| crystal | symmetry | case | functional | remark | result | experimental value |
|---|---|---|---|---|---|---|
| ordered Ge<sub>1.5</sub>Si<sub>1.5</sub>N<sub>4</sub> | Pm | - | LDA | - | lattice constant a 7.796 Å; lattice constant b 2.987 Å; lattice constant c 7.822 Å; density 4.352 g/cm³; mean distance to the nearest neighbour 1.764 Å; β of the conventional cell 119.8 ° | - |
| Sn<sub>5</sub>ZnO<sub>6</sub> | Pmm2 | +1% uniaxial strain along [010] | r2SCAN+D3(BJ) | - | lattice constant a 3.763 Å; lattice constant b 11.54 Å; lattice constant c 4.735 Å; density 6.095 g/cm³; mean distance to the nearest neighbour 2.138 Å; shortest distance from Zn to its first shell of neighbours 1.970 Å | - |
| Nb<sub>3</sub>TiN<sub>4</sub> | P-6m2 | - | PBE | - | lattice constant a 2.948 Å; lattice constant c 11.33 Å; density 7.448 g/cm³; mean distance to the nearest neighbour 2.207 Å; shortest distance from Ti to its first shell of neighbours 2.189 Å; longest distance from Ti to its first shell of neighbours 2.189 Å | - |
| Dy<sub>3</sub>FeGe<sub>2</sub> | Pnma | - | PBE | - | lattice constant a 11.55 Å; lattice constant b 4.145 Å; lattice constant c 11.17 Å | - |
| Ni<sub>7</sub>Ge<sub>2</sub>Si<sub>2</sub> | P3m1 | at 4 GPa | PBEsol | - | lattice constant a 3.863 Å; lattice constant c 9.706 Å; density 8.107 g/cm³; mean distance to the nearest neighbour 2.292 Å; shortest distance from Ge to its first shell of neighbours 2.230 Å; longest distance from Ge to its first shell of neighbours 2.655 Å | - |
| KFe<sub>2</sub>S<sub>6</sub> | Fd-3m | at 8 GPa | PBE | not the ground state | lattice constant a 10.91 Å; density 3.511 g/cm³; mean distance to the nearest neighbour 2.304 Å | - |
| ZrS | P4/nmm | -1.5% biaxial strain in the (001) plane | LDA | - | lattice constant a 3.506 Å; lattice constant c 5.426 Å; density 6.137 g/cm³; mean distance to the nearest neighbour 2.555 Å; shortest distance from Zr to its first shell of neighbours 2.555 Å; longest distance from Zr to its first shell of neighbours 2.761 Å | unstrained ZrS (P4/nmm): a = 3.55, c = 6.31 Å (diffraction) |
| Na2SeO | P-6m2 | at 5 GPa | PBE | - | lattice constant a 4.134 Å; lattice constant c 9.287 Å; density 3.405 g/cm³; mean distance to the nearest neighbour 2.316 Å; shortest distance from Se to its first shell of neighbours 2.470 Å; longest distance from Se to its first shell of neighbours 2.809 Å | - |
| LiTaO<sub>3</sub> | Cmcm | - | PBEsol | - | lattice constant a 6.589 Å; lattice constant b 7.528 Å; lattice constant c 5.635 Å; density 5.606 g/cm³; mean distance to the nearest neighbour 1.903 Å; shortest distance from Ta to another atom 1.795 Å | LiTaO3 (trigonal, R3c): density = 7.45 g/cm³ (single crystal, 298 K) |
| ilmenite NaSbO<sub>3</sub> | - | - | r2SCAN | - | lattice constant a 5.310 Å; lattice constant c 15.86 Å; density 4.959 g/cm³; mean distance to the nearest neighbour 2.050 Å | a = 5.301, c = 15.932 Å (X-ray diffraction), density = 4.8 g/cm³ (powder, commercial grade, about 95% pure) |
| PtNiGeSi | Pmc2<sub>1</sub> | - | PBEsol | - | lattice constant a 3.514 Å; lattice constant b 5.888 Å; lattice constant c 5.408 Å; density 10.52 g/cm³; mean distance to the nearest neighbour 2.340 Å | - |
| PdAuAg2 | Pmm2 | -1% biaxial strain in the (001) plane | PBEsol | - | lattice constant a 2.804 Å; lattice constant b 4.634 Å; lattice constant c 4.911 Å; density 13.51 g/cm³; mean distance to the nearest neighbour 2.802 Å; shortest distance from Au to its first shell of neighbours 2.804 Å | - |
| AlVAs2I2 | Amm2 | - | PBE+D3(BJ) | - | lattice constant a 12.19 Å; lattice constant b 3.837 Å; lattice constant c 6.441 Å; density 5.309 g/cm³; mean distance to the nearest neighbour 2.675 Å; shortest distance from Al to its first shell of neighbours 2.547 Å | - |
| KCuNiF5 | Imma | - | PBE+U | - | lattice constant a 6.073 Å; lattice constant b 7.327 Å; lattice constant c 10.45 Å | - |
| Cs2AgAuI3Cl3 | Fmm2 | - | PBE | - | lattice constant a 11.29 Å; lattice constant b 12.54 Å; lattice constant c 11.17 Å; density 4.446 g/cm³; mean distance to the nearest neighbour 2.804 Å | - |
| Ce<sub>3</sub>Ga | Pm-3m | - | LDA | - | lattice constant a 4.474 Å; density 9.089 g/cm³; mean distance to the nearest neighbour 3.163 Å; shortest distance from Ga to its first shell of neighbours 3.163 Å; longest distance from Ga to its first shell of neighbours 3.163 Å | - |